Simulation summary

| compound | space group | system | lab value | theory | remark | result |
|---|---|---|---|---|---|---|
| Al₂Cu₂Ni | - | slab model of the (0001) surface, about 10 Å thick (on the ordered crystal's own axes), with Mg for the outermost Al | - | DFT (LDA) | - | density of states within about 0.2 eV of the Fermi energy 0.608 states/eV per atom |
| ZrCu₂F₈ | I422 | - | - | r2SCAN+D3(BJ)-ATM | - | E_f -2.80 eV/atom |
| Ga₄SiGeTe₂ | I4̄ | - | - | DFT (LDA) | - | harmonic mean of the directional hole effective masses 0.072 m_e |
| α-V₂Cu₂O₇ | - | - | volume = 12.71 Å³/atom (diffraction) | DFT-PBEsol | not the ground state | volume per atom 12.8 Å3/atom |
| NbI₅ | P2₁/c | Se substitutional on I (site 2 of 5), 1 in 20 | undoped NbI5 (phase not stated): band gap = 1.0 eV | r2SCAN+D3(BJ)+SOC | - | calculated maximum gap around the Fermi energy 0.388 eV; calculated E_gap (HOMO-LUMO) 0.000 eV |
| NbTl₂CsTe₄(001) surface | I4̄2m | 18.0 Å film | - | DFT-HSE06 | - | surface formation energy 0.08 J/m2 |
| Cd₂Ca₄AsPSb₂ | Cm | - | - | PET-OMAD-S (machine-learned potential) | - | isotropic aggregate VS 2.149 km/s; Debye temperature derived from elastic moduli 239.7 K |
| NiRu₂Nb | P4/mmm | - | - | DFT-r2SCAN | - | cell length a 3.836 Å; c-axis lattice parameter 3.722 Å |
| ScSeS(100) surface | P2₁ | 14.7 Å film | - | DFT-PBEsol | doubtful: the cells may differ in a second way, such as a distortion that only some of them made, so their differences needn't come from the stated change | calculated smallest direct gap 0.580 eV |
| Pd₄YSb₂ | P4₂/mnm | neutral Y-on-Sb antisite, 28-atom cell | - | DFT-r2SCAN | - | average outward relaxation of the first-neighbor shell around the defect 0.045 Å; largest host-atom relaxation distance 0.393 Å |
| scheelite-type VLuO₄ | - | - | - | DFT-r2SCAN | - | E_f -3.23 eV/atom |
| Sc₄Te₄Se(110) surface | C2/m | 3.8 Å film | - | SG4 | - | density of states within about 0.2 eV of the Fermi energy 0.605 states/eV per atom |
| Ga₂In₂AsSb₃(112̄0) surface | P3m1 | 8.8 Å film | - | DFT-r2SCAN | - | electron affinity χ 3.79 eV |
| HgCd₄S₄Te(100) surface | Imm2 | 8.5 Å film | - | DFT (LDA) | - | electron affinity χ 4.52 eV |
| Pt₂RuSc₃ | - | slab model of the (101̄0) surface, about 12 Å thick ({211} on the underlying cubic axes), with Pd for the outermost Pt | - | vdW-DF-C09 | - | density of states within about 0.2 eV of the Fermi energy 0.519 states/eV per atom |
| ZnLi₂SiS₄ | I4̄ | - | - | r2SCAN+D4 | - | E_f -1.24 eV/atom |